DFT results

We ran HSE on TaLaBa2O6 (R-3, #148) ((10-10)-plane biaxial strain: +2.4%) and found that its calculated Eg^dir is 5.162 eV, its E(ε) − E(0) is 6.863 meV per atom and its mean biaxial stress (tension positive) is 3.788 GPa.
When Ga5Al2P3Sb4 (R3m) (+3% biaxial strain in the (0001) plane, other dimensions held) is calculated with HSE12s+SOC, the E(ε) − E(0) is 21.27 meV per atom and the mean biaxial stress (tension positive) is 4.218 GPa.
We ran GGA-PBEsol on Sr2CN2F2 (P-3m1) and found that its calculated Eg^dir is 3.775 eV.
We ran GGA-PBEsol on In3S (R-3m, #166) (keeping the In3Se lattice) (remark: doubtful) and found that its unscreened plasma energy in the basal plane is 5.456 eV.
When β-BeO ((110)-plane biaxial strain: +3%) is calculated with GGA-PBEsol, the minimum optical phonon frequency ω_min at the Γ point (imaginary modes negative) is 190.2 1/cm, the relative permittivity εr (electronic contribution, averaged over directions) is 3.071 and the static refractive index n(0) averaged over directions is 1.752. In the lab, unstrained BeO (P63mc) shows an electronic permittivity of 3 (optical dielectric constant). In the lab, unstrained BeO (hexagonal, P63mc) shows a refractive index of 1.719 (293 K).
We ran HSE on AlZn2AuTe4 (I-42m, #121) and found that its electron effective mass m* is 0.11 m0.
We ran HSE on ordered AlP0.5As0.5 (P3m1, #156) (under 1 GPa) and found that its calculated energy band gap is 2.42 eV.
We ran r2SCAN+SOC on CaMg6Sc (P-6m2) (on the lattice of CaMg6Y) and found that its D(E) averaged from about 0.2 eV below to about 0.2 eV above EF is 0.736 states/eV per atom.
When Ag2LaLi (R-3m, #166) is calculated with r²SCAN, the mean atomic volume is 23.3 Å3/atom.
When SnZnMn (P4/nmm, #129) is calculated with HSE (remark: not the ground state), the minimum optical phonon frequency ω_min at the Γ point (imaginary modes negative) is 68.50 1/cm.
We ran HSE on BiAgBaTe3 (P2_1/m, #11) (keeping the BaAgBiSe3 lattice) and found that its calculated Eg^dir is 1.730 eV.
When Cd4Hg2S3Se3 (P3m1, #156) (keeping the Hg2Zn4S3Se3 lattice) is calculated with r²SCAN (remark: without LO-TO splitting), the highest-frequency Γ mode without LO–TO splitting is 353 1/cm.
When 3R-WS2 (R3m) (+2.4% biaxial strain in the (0001) plane) is calculated with rev-vdW-DF2, the mean atomic volume is 18.6 Å3/atom. Measurements on unstrained WS2 (R3m) find a volume of 17.74 Å³/atom (diffraction).
When AlZnCu6 (P-6m2, #187) is calculated with PET-OMAD-S (machine-learned potential), the c44 is 46.04 GPa, the Poisson's ratio (Voigt–Reuss–Hill average) is 0.328, the longitudinal acoustic velocity (polycrystalline average) is 5.027 km/s, the transverse elastic wave velocity in the polycrystal is 2.542 km/s and the elastic Debye temperature θD is 372.0 K.
We ran SevenNet-l3i5 (machine-learned potential) on HgZrPd (P4/nmm) and found that its Hill-averaged shear modulus GH is 18.28 GPa, its isotropic Young's modulus in the Voigt–Reuss–Hill (VRH) scheme is 50.29 GPa, its c11 is 106.8 GPa, its c12 is 72.58 GPa, its c13 is 49.60 GPa and its c33 is 73.45 GPa.
We ran r2SCAN+rVV10 on NiPdP (P-62m, #189) and found that its D(E) averaged from about 0.2 eV below to about 0.2 eV above EF is 0.576 states/eV per atom.